## Ne (space group Im-3m)
revPBE0 results
computed minimum vertical band gap: 15.78 eV
experimental value: Ne (fcc, Fm-3m): band gap 21.69 eV

## C$_2$H$_4$N$_2$Te$_2$ (space group P2$_1$/c), lattice parameters set to C$_2$H$_4$N$_2$Se$_2$ values
CAM-B3LYP results
computed minimum vertical band gap: 4.220 eV

## antifluorite Mg$_2$C, uniaxially strained by -1% along [111]
M06-HF results
computed minimum vertical band gap: 6.241 eV

## K2TeCl4I2 (space group I4/m)
DFT-HSE06 results
computed minimum vertical band gap: 2.909 eV
directionally averaged hole effective mass (harmonic mean): 2.478 m₀

## Pb2SeTe (space group P4/nmm)
HSE06@PBE results
computed minimum vertical band gap: 0.692 eV
experimental value: PbSe0.5Te0.5 (alloy, Fm-3m): band gap 0.3 eV (300 K, optical gap)

## PdK$_2$Te$_2$ (space group Cmc2$_1$)
revPBE0 results
computed minimum vertical band gap: 2.723 eV
median photon energy of the optical transitions: 5.321 eV

## Tl$_2$CaI$_4$ (space group C2/m)
DFT-HSE06 results
computed minimum vertical band gap: 3.892 eV
directionally averaged hole effective mass (harmonic mean): 1.559 m₀

## C$_7$H$_6$FN$_3$O$_4$S$_2$ (space group P1), +1.2% biaxial strain parallel to (001)
B1WC results
computed minimum vertical band gap: 4.757 eV

## Ga3AlBAs5 (space group R3m), on the lattice of Ga3AlBP5
BEEF-vdW results
computed minimum vertical band gap: 0.162 eV

## ordered Mg$_{0.5}$Zn$_{0.5}$Se (space group R3m)
mTASK results
computed minimum vertical band gap: 3.510 eV

## N-Nb2O5 (space group C2/m)
r2SCAN+D3(BJ)-ATM results
computed minimum vertical band gap: 2.579 eV
experimental value: Nb2O5 (orthorhombic, Pbam): band gap 3.5 eV

## Pb2Hg3S4Se (space group Imm2)
DD-r2SCANH results
computed minimum vertical band gap: 1.333 eV

## C$_{14}$H$_6$Br$_2$O$_2$ (space group P$\bar{1}$)
r2SCANh results
computed minimum vertical band gap: 2.016 eV

## LaMgPO (space group R-3m)
DFT-r2SCAN results
computed minimum vertical band gap: 2.429 eV

## CsBrF$_2$ (space group P6$_3$/mmc), lattice parameters set to CsIF$_2$ values
DFT-HSE06 results
computed minimum vertical band gap: 4.809 eV
polycrystalline shear modulus in the Voigt-Reuss-Hill approximation: 2.09 GPa
Hill Young's modulus E$_H$: 5.83 GPa
elastic stiffness coefficient c$_{11}$: 12.65 GPa
elastic stiffness coefficient c$_{12}$: 5.62 GPa
elastic stiffness coefficient c$_{13}$: 7.74 GPa

## TiZrGe$_2$O$_8$ (space group I$\bar{4}$), +2.4% biaxial strain parallel to (001), zero out-of-plane strain
DD-r2SCANH results
computed minimum vertical band gap: 4.566 eV